Simulation summary

Crystal, Symmetry, Case, Functional, Remark, Highest Γ-point phonon frequency [cm-1], measured
Sn2Si3Ge5, R3m, -, PET-OMat-S (machine-learned potential), without LO-TO splitting, 380, -
InSc4N5, R-3m, -, DFT (r2SCAN), without LO-TO splitting, 660, -
AgKTa2S6, Cmmm, -, PET-MAD-S 1.6 (machine-learned potential), without LO-TO splitting, 465, -
WMoSe2Te2, P3m1, "-2.4% uniaxial strain along [1-100], other dimensions held", MACE-MPA-0+D3(BJ) (machine-learned potential), without LO-TO splitting, 314, -
LiBi, P4/mmm, +2.4% uniaxial strain along [100], DFT-LDA, "doubtful: the k-mesh, or the interpolation on it, may be too coarse; without LO-TO splitting", 266, -
Cd2SSe, P3m1, at 1 GPa, PBE+D4, without LO-TO splitting, 269, -
Sc2O3, Ia-3, on the lattice of Lu2O3, PET-MAD-S 1.6 (machine-learned potential), without LO-TO splitting, 555, "unstrained Sc2O3 (Ia-3): highest zone-centre phonon 669 cm⁻¹ (powder, Raman)"
CaMg2N2, P-3m1, -, RPBE, without LO-TO splitting, 468, -
α-GeTe, R3m, -0.8% biaxial strain in the (0001) plane, DFT (PBE), without LO-TO splitting, 141, "unstrained GeTe (rhombohedral, R3m): highest zone-centre phonon 122 cm⁻¹ (A1 mode, Raman)"
MgZn2S3, P3m1, +2% biaxial strain in the (0001) plane, DFT-LDA, without LO-TO splitting, 379, -
Ca2TeO5, C2/c, -, SevenNet-0 (machine-learned potential), without LO-TO splitting, 686, -
Nb4N, Pm-3m, -, DFT (PBEsol), without LO-TO splitting, 603, -
Hf2TiS3Se3, -, "free-standing 2D crystal, +3% biaxial strain in its plane", PET-OMat-S+D3(BJ) (machine-learned potential), without LO-TO splitting, 303, -
Fe2CoPt, Pmmm, -, EAM (force field), without LO-TO splitting, 281, -
HgMgSeTe, R3m, +6.75% shear strain between [11-20] and [0001], DFT (PBEsol), without LO-TO splitting, 251, -
HfTiFe2H2, Amm2, -, MACE-MPA-0 (machine-learned potential), without LO-TO splitting, 1098, -
Zn4SnSiO8, I-4, -, SevenNet-l3i5+D3(BJ) (machine-learned potential), without LO-TO splitting, 836, -
L12 FePd3, -, -, CHGNet 0.3.0 (machine-learned potential), without LO-TO splitting, 167, -
Nb3Co2Ni2Si5, Pmm2, -, MACE-MPA-0 (machine-learned potential), without LO-TO splitting, 307, -
L12 ScPt3, -, -, DFT (r2SCAN), without LO-TO splitting, 229, -
zinc-blende AlP, F-43m, +3.38% shear strain between [110] and [001], DFT-LDA, without LO-TO splitting, 444, "unstrained AlP (zincblende, F-43m): zone-centre TO phonon 54.5 meV"
CsBaI3, Pm-3m, -, DFT (PBE), without LO-TO splitting, 113, -
Hg4SSe2Te, Amm2, -, DFT-LDA, without LO-TO splitting, 245, -
SnPbSi6, P-42m, -, DFT-LDA, without LO-TO splitting, 455, -
CsCl-type RuSi, -, +1.5% biaxial strain in the (110) plane, PET-MAD-S 1.6 (machine-learned potential), without LO-TO splitting, 258, -
CdZnS2, P-4m2, -3% biaxial strain in the (001) plane, DFT (PBE), without LO-TO splitting, 306, -
SiSn, I-4m2, -, PET-OMAD-S (machine-learned potential), without LO-TO splitting, 414, -
CdZn2SeTe2, Cm, -, DFT (r2SCAN), without LO-TO splitting, 204, -
rock-salt TiN, Fm-3m, -2% uniaxial strain along [001], DFT (PBE), without LO-TO splitting, 566, -
Li2Pt5Zn5, Cmm2, -, PET-MAD-S 1.6 (machine-learned potential), without LO-TO splitting, 363, -
BP, -, free-standing 2D crystal, DFT (r2SCAN), without LO-TO splitting, 978, -
MgZnCl4, P-4m2, -, PET-MAD-S 1.6+D3(BJ) (machine-learned potential), without LO-TO splitting, 412, -